Computed values

Within PET-MAD-S 1.6 (machine-learned potential), GaAlAsSb in P3m1 (remark: without LO-TO splitting) is found to have a top zone-centre optical mode of 325 cm^-1.
In2CTe in R3m was studied in DFT-PBE (remark: without LO-TO splitting), where its top zone-centre optical mode equals 476 cm^-1.
Within DFT-PBEsol, ordered Sc0.75Al0.25N in P-6m2 (remark: without LO-TO splitting) is found to have a top zone-centre optical mode of 740 cm^-1.
LiScBi2O7 in C2 was studied in SevenNet-0 (machine-learned potential) (remark: without LO-TO splitting), where its top zone-centre optical mode equals 604 cm^-1.
Hf2GeSiO8 in I-4 was studied in SevenNet-0 (machine-learned potential) (remark: without LO-TO splitting), where its top zone-centre optical mode equals 804 cm^-1.
PdP2 in C2/c (+1.5% biaxial strain in the (001) plane, other dimensions held) was studied in DFT (LDA) (remark: without LO-TO splitting), where its top zone-centre optical mode equals 452 cm^-1.
Pt2Si in I4/mmm (+2.4% uniaxial strain along [100]) was studied in DFT-PBEsol (remark: without LO-TO splitting), where its top zone-centre optical mode equals 344 cm^-1.
Within rev-vdW-DF2, ZnGeO2 in P4mm (remark: without LO-TO splitting) is found to have a top zone-centre optical mode of 561 cm^-1.
Within DFT-PBE, MoAg in Cmmm (+2% biaxial strain in the (100) plane) (remark: without LO-TO splitting) is found to have a top zone-centre optical mode of 191 cm^-1.
Within MACE-MPA-0 (machine-learned potential), HfGe3O8 in Immm (remark: without LO-TO splitting) is found to have a top zone-centre optical mode of 822 cm^-1.
SiO2 in I4_1/amd (-0.8% uniaxial strain along [100]) was studied in SevenNet-0+D3(BJ) (machine-learned potential) (remark: without LO-TO splitting), where its top zone-centre optical mode equals 929 cm^-1. Experimentally, unstrained SiO2 (P42/mnm) has a highest zone-centre phonon of 966.2 cm⁻¹ (Raman).
Within Stillinger-Weber (force field), CdHg2Te3 in C222 (remark: without LO-TO splitting) is found to have a top zone-centre optical mode of 190 cm^-1.
Within PET-OMat-S (machine-learned potential), Co2Al3 in R-3m (remark: without LO-TO splitting) is found to have a top zone-centre optical mode of 362 cm^-1.
ordered Sr0.5Ca0.5F2 in R-3m was studied in DFT-PBE (remark: without LO-TO splitting), where its top zone-centre optical mode equals 312 cm^-1.
HgZnSeTe in R3m was studied in Stillinger-Weber (force field) (remark: without LO-TO splitting), where its top zone-centre optical mode equals 306 cm^-1.
KBeN in Cmce was studied in DFT-PBEsol (remark: without LO-TO splitting), where its top zone-centre optical mode equals 892 cm^-1.
TiMoCo2Al4 in Pmm2 was studied in MACE-MPA-0 (machine-learned potential) (remark: without LO-TO splitting), where its top zone-centre optical mode equals 360 cm^-1.
MgAgAs-type ScAuSn (+3% uniaxial strain along [001], other dimensions held) was studied in CHGNet 0.3.0+D3(BJ) (machine-learned potential) (remark: without LO-TO splitting), where its top zone-centre optical mode equals 113 cm^-1.
SrPd2As2 in P4/mmm was studied in PET-OMat-S (machine-learned potential) (remark: without LO-TO splitting), where its top zone-centre optical mode equals 200 cm^-1.
Cd4SSeTe2 in Pm (+3% biaxial strain in the (001) plane, other dimensions held) was studied in PET-OMat-S (machine-learned potential) (remark: without LO-TO splitting), where its top zone-centre optical mode equals 217 cm^-1.
NbGeCSi in P3m1 was studied in PET-OMAD-S (machine-learned potential) (remark: without LO-TO splitting), where its top zone-centre optical mode equals 636 cm^-1.
Within DFT-r2SCAN, ordered Sn0.375Si0.625 in P-43m (remark: without LO-TO splitting) is found to have a top zone-centre optical mode of 428 cm^-1.
YTaO4 in I-4m2 was studied in MACE-MPA-0 (machine-learned potential) (remark: without LO-TO splitting), where its top zone-centre optical mode equals 671 cm^-1. When YTaO4 (C2/c) is measured, the highest zone-centre phonon is 825 cm⁻¹ (powder, Raman at room temperature).
Within DFT-PBE, rutile SnO2 (+3% biaxial strain in the (001) plane, other dimensions held) (remark: without LO-TO splitting) is found to have a top zone-centre optical mode of 621 cm^-1. In the lab, unstrained SnO2 (rutile, P42/mnm) shows a highest zone-centre phonon of 776 cm⁻¹ (single crystal, B2g, Raman).
ordered Si0.5Ge0.5C in P-6m2 was studied in DFT (LDA) (remark: without LO-TO splitting), where its top zone-centre optical mode equals 960 cm^-1.
Ac2ZnSn in Fm-3m (-0.5% biaxial strain in the (001) plane) was studied in MACE-MPA-0 (machine-learned potential) (remark: without LO-TO splitting), where its top zone-centre optical mode equals 103 cm^-1.
YPtSn in F-43m was studied in DFT-PBEsol (remark: without LO-TO splitting), where its top zone-centre optical mode equals 175 cm^-1.
Within PET-OMat-S (machine-learned potential), Sc2AlP3 in Immm (remark: without LO-TO splitting) is found to have a top zone-centre optical mode of 338 cm^-1.
Within DFT-PBE, NbGa3 in I4/mmm (remark: without LO-TO splitting) is found to have a top zone-centre optical mode of 233 cm^-1.
Within GFN1-xTB (tight binding), B3N2P in Imm2 (+1.5% shear strain between [001] and [100]) (remark: without LO-TO splitting) is found to have a top zone-centre optical mode of 982 cm^-1.
antifluorite Ir2P was studied in DFT-r2SCAN (remark: without LO-TO splitting), where its top zone-centre optical mode equals 325 cm^-1.
Within PET-MAD-S 1.6 (machine-learned potential), TiTa2Nb3N6 in Cm (remark: without LO-TO splitting) is found to have a top zone-centre optical mode of 624 cm^-1.